DFT results

NaReF6 (Fm-3m, no. 225) by r2SCAN meta-GGA => lattice constant a 8.305 Å, density 3.748 g/cm³, mean distance to the nearest neighbour 1.937 Å, shortest distance between two atoms 1.890 Å [measured: a = 8.18 Å (powder X-ray diffraction)]
YGa3 (111) (Pm-3m, no. 221), 14.6 Å film by vdW-DF-cx => density of states within about 0.2 eV of the Fermi level 0.373 states/eV per atom
HfTiGe (P31m, no. 157), Zr substitutional on Hf (ZrHf), 1 in 9 by r2SCAN+SOC => density of states within about 0.4 eV of the Fermi level 0.583 states/eV per atom
Zn2Al7 (P-31m, no. 162) by DFT (PBEsol) => lowest optical phonon at the zone centre (negative if imaginary) 94.39 cm⁻¹